Crystal, Space group, System, measured, Method, Remark, Result
InSb, #166, -, InSb (F-43m): density = 5.78 g/cm³ (300 K), PBEsol, -, ρ 7.145 g cm⁻³; average nearest-neighbour interatomic distance 3.018 angstrom; lattice parameter along the a axis 4.261 angstrom; c lattice constant 10.49 angstrom; mean In-site bond distance (CN = 3) 3.018 angstrom
As3Be2PPb2, #5, -, -, HSE06, -, ρ 6.355 g cm⁻³; average nearest-neighbour interatomic distance 2.327 angstrom; lattice parameter along the a axis 12.64 angstrom; cell length b 5.630 angstrom; c lattice constant 5.629 angstrom; angle between the a and c axes of the conventional cell 116.2 degrees
OSn2, #164, -, -, r2SCAN, -, ρ 7.132 g cm⁻³; average nearest-neighbour interatomic distance 2.483 angstrom; lattice parameter along the a axis 3.190 angstrom; c lattice constant 6.695 angstrom; mean Sn-site bond distance (CN = 3) 2.483 angstrom
BaCd2O3, #164, -, -, r2SCAN, doubtful: two programs disagree under PBEsol, ρ 7.376 g cm⁻³
Ni3Ga2Zn, P-3m1, -, -, r2SCAN, -, ρ 8.930 g cm⁻³; average nearest-neighbour interatomic distance 2.460 angstrom; lattice parameter along the a axis 4.052 angstrom; c lattice constant 4.981 angstrom; mean Zn-site bond distance (CN = 8) 2.500 angstrom
MgAl2S4, P-42m, -, -, r2SCAN, -, ρ 2.244 g cm⁻³; average nearest-neighbour interatomic distance 2.296 angstrom; lattice parameter along the a axis 5.178 angstrom; c lattice constant 5.700 angstrom; average distance from S to its 3 nearest neighbors 2.328 angstrom
O4Zn2Zr, #12, -, -, r2SCAN, -, ρ 5.226 g cm⁻³; average nearest-neighbour interatomic distance 1.950 angstrom; lattice parameter along the a axis 11.09 angstrom; cell length b 3.281 angstrom; c lattice constant 5.221 angstrom; angle between the a and c axes of the conventional cell 107.0 degrees
AlAs7Ga3In3, #160, -, -, r2SCAN, -, ρ 5.203 g cm⁻³; average nearest-neighbour interatomic distance 2.499 angstrom; lattice parameter along the a axis 4.141 angstrom; c lattice constant 71.25 angstrom; mean As-site bond distance (CN = 4) 2.540 angstrom
Cu2Na2Te4Ti, #12, -, -, r2SCAN, -, ρ 5.451 g cm⁻³; average nearest-neighbour interatomic distance 2.760 angstrom; lattice parameter along the a axis 15.21 angstrom; cell length b 4.028 angstrom; c lattice constant 7.899 angstrom; angle between the a and c axes of the conventional cell 113.0 degrees
hexagonal K3Bi, P63/mmc, -, "density = 2.98 g/cm³ (hexagonal, calculated density), a = 6.191 Å (Na3As type, low-temperature phase, below 673 K)", PBEsol, -, ρ 3.070 g cm⁻³; average nearest-neighbour interatomic distance 3.569 angstrom; lattice parameter along the a axis 6.122 angstrom; c lattice constant 10.88 angstrom; mean Bi-site bond distance (CN = 11) 3.791 angstrom
Al4Br4S2SeTe, #1, -, -, HSE06+D3, -, ρ 3.192 g cm⁻³; average nearest-neighbour interatomic distance 2.303 angstrom; lattice parameter along the a axis 7.689 angstrom; cell length b 7.602 angstrom; c lattice constant 8.057 angstrom; average distance from Se to its 3 nearest neighbors 2.447 angstrom
ordered Ta2.5Nb0.5Ru, #139, -, -, r2SCAN, -, ρ 14.83 g cm⁻³; average nearest-neighbour interatomic distance 2.781 angstrom; lattice parameter along the a axis 4.532 angstrom; c lattice constant 13.08 angstrom; average distance from Ta to its 8 nearest neighbors 2.800 angstrom; average distance from Nb to its 8 nearest neighbors 2.820 angstrom
CdNZr2, #166, -, -, r2SCAN, -, ρ 7.334 g cm⁻³; average nearest-neighbour interatomic distance 2.479 angstrom; lattice parameter along the a axis 3.306 angstrom; c lattice constant 22.16 angstrom; mean Cd-site bond distance (CN = 12) 3.218 angstrom
GeLi2PbSSe3, #8, -, -, HSE06, -, ρ 4.949 g cm⁻³; average nearest-neighbour interatomic distance 2.411 angstrom; lattice parameter along the a axis 8.265 angstrom; cell length b 9.583 angstrom; c lattice constant 6.303 angstrom; angle between the a and c axes of the conventional cell 130.9 degrees
Co3Si2, #166, -, -, r2SCAN, -, ρ 6.610 g cm⁻³; average nearest-neighbour interatomic distance 2.308 angstrom; lattice parameter along the a axis 4.822 angstrom; c lattice constant 17.43 angstrom; mean first-shell distance ⟨R⟩ for the Si site 2.364 angstrom
Ca2GaO6Sb, #12, -, -, HSE06, -, ρ 5.313 g cm⁻³; average nearest-neighbour interatomic distance 2.040 angstrom; lattice parameter along the a axis 9.426 angstrom; cell length b 5.463 angstrom; c lattice constant 5.468 angstrom; angle between the a and c axes of the conventional cell 125.3 degrees
Ag2In3Sn, #42, -, -, r2SCAN, -, ρ 8.304 g cm⁻³; average distance from In to its 15 nearest neighbors 3.383 angstrom; average distance from Sn to its 15 nearest neighbors 3.384 angstrom
L12 Al3Nb, -, -, Al3Nb (I4/mmm): density = 4.5 g/cm³, r2SCAN, -, ρ 4.615 g cm⁻³; average nearest-neighbour interatomic distance 2.807 angstrom; lattice parameter along the a axis 3.970 angstrom; mean Nb-site bond distance (CN = 12) 2.807 angstrom
Ag2GaInO4, #166, superlattice with a 2 + 2 repeat, -, r2SCAN, -, ρ 7.230 g cm⁻³; average nearest-neighbour interatomic distance 2.078 angstrom; lattice parameter along the a axis 3.128 angstrom; c lattice constant 75.48 angstrom; average distance from Ga to its 6 nearest neighbors 2.043 angstrom; average distance from In to its 6 nearest neighbors 2.142 angstrom
V3B4, Immm, -, "density = 5.5 g/cm³ (specific gravity), a = 2.986, b = 3.03, c = 13.18 Å (diffraction, on the paper's own axes)", r2SCAN, -, ρ 5.513 g cm⁻³; average nearest-neighbour interatomic distance 1.951 angstrom; lattice parameter along the a axis 2.968 angstrom; cell length b 3.025 angstrom; c lattice constant 13.15 angstrom; mean first-shell distance ⟨R⟩ for the V site 2.266 angstrom
CaB2S4, Cccm, -, -, r2SCAN, -, ρ 2.503 g cm⁻³; average nearest-neighbour interatomic distance 2.074 angstrom; lattice parameter along the a axis 5.179 angstrom; cell length b 9.853 angstrom; c lattice constant 9.879 angstrom; mean B-site bond distance (CN = 4) 1.933 angstrom
Cl4CsIn2Tl, #10, -, -, r2SCAN, -, ρ 4.171 g cm⁻³; average nearest-neighbour interatomic distance 3.230 angstrom; lattice parameter along the a axis 8.002 angstrom; cell length b 4.656 angstrom; c lattice constant 8.044 angstrom; angle between the a and c axes of the conventional cell 109.7 degrees
Cl2F4FrRu, #2, -, -, PBEsol, not the ground state; doubtful, ρ 4.373 g cm⁻³; cell length b 6.036 angstrom
GaO5SSbZn2, #1, -, -, r2SCAN, -, ρ 5.897 g cm⁻³; average nearest-neighbour interatomic distance 1.980 angstrom; lattice parameter along the a axis 5.309 angstrom; cell length b 5.320 angstrom; c lattice constant 5.610 angstrom; mean Ga-site bond distance (CN = 5) 2.035 angstrom